Computed values

BaCuCoF6 [C2], (100) slab, 5.6-Å-thick slab / HSE / net magnetization: 0.44 Bohr magnetons per atom
SrScHfPt2, (100) film, about 9 Å thick, with Ni for the outermost Pt / HSE / net magnetization: 0.11 Bohr magnetons per atom
Co5Pt6Cu, (010) film, t_film ≈ 11 Å, surface ∥ parent {110}_tet, Fe replacing the outermost Co / r²SCAN / net magnetization: 1.26 Bohr magnetons per atom
W3FeS4 [P-1] / HSE / net magnetization: 0.50 Bohr magnetons per atom
FeAsO4 [Pmn21], (100) surface, 8.7 Å film / GGA-PBEsol (remark: not the ground state) / net magnetization: 0.83 Bohr magnetons per atom
NaCrSe2 [R3m], (11-20) surface, 3.7 Å film / r2SCAN+SOC / net magnetization: 0.75 Bohr magnetons per atom
TiMnSb [Pnma], (010) slab, 5.7-Å-thick slab / LDA (remark: doubtful) / net magnetization: 0.75 Bohr magnetons per atom
inverse Heusler Fe2CoGe / HSE / net magnetization: 1.71 Bohr magnetons per atom [experimental value: saturation moment per atom 1.25 μB (polycrystal, 5 K, SQUID magnetometry at 5 T)]
L12 Mn3Sb, (111) slab, 4.3-Å-thick slab / GGA-PBEsol (remark: doubtful) / net magnetization: 1.62 Bohr magnetons per atom
TiCo2Al2, (100) film, ca. 11 Å thick / r²SCAN / net magnetization: 0.48 Bohr magnetons per atom
NiAgCu5 [R3m], (11-20) slab, 6.5-Å-thick slab / r²SCAN / net magnetization: 0.09 Bohr magnetons per atom
VW3O8 [Immm] / WC / net magnetization: 0.08 Bohr magnetons per atom
MgFe2 [P6_3/mmc], (10-10) slab, 12.4-Å-thick slab / r²SCAN / net magnetization: 1.73 Bohr magnetons per atom
TiAuZn2, (110) film, thickness ≈ 9 Å, Ag substituted for the outermost Zn / GGA-PBEsol / net magnetization: 0.10 Bohr magnetons per atom
Co4Ni3 [P6_3/m], (0001) slab, 5.9-Å-thick slab / r²SCAN / net magnetization: 1.39 Bohr magnetons per atom
Co3PtAl4 [R3] / LDA / net magnetization: 0.00 Bohr magnetons per atom